compound  space group  system  theory  result  expt.
α-Ta₂C  -  (0001) plane strained biaxially by -2.4%  PBEsol  strain normal to the (0001) plane 1.433 %  -
SnGeO₄  Cmmm  -  PBEsol  volume 11 Å³/atom  -
zinc-blende CdS  -  under 6 GPa pressure  SCAN  hole mass (harmonic mean over directions) 0.339 m_e  CdS (wurtzite, zincblende) at ambient pressure: hole mass = 0.8 m_e (300 K)
marcasite-type FeSe₂  Pnnm  (100) plane strained biaxially by -1.2%  PBEsol  lowest optical phonon at the zone centre (negative if imaginary) 149.1 cm⁻¹; mean lattice thermal conductivity at 300 K 33.31 W/(m K); mean lattice thermal conductivity at 300 K with a single isotope of each element 39.69 W/(m K)  unstrained FeSe2 (Pnnm): thermal conductivity = 7.96 W/(m K) (polycrystal, 99.7% dense, 300 K, less the electrons' part, laser flash)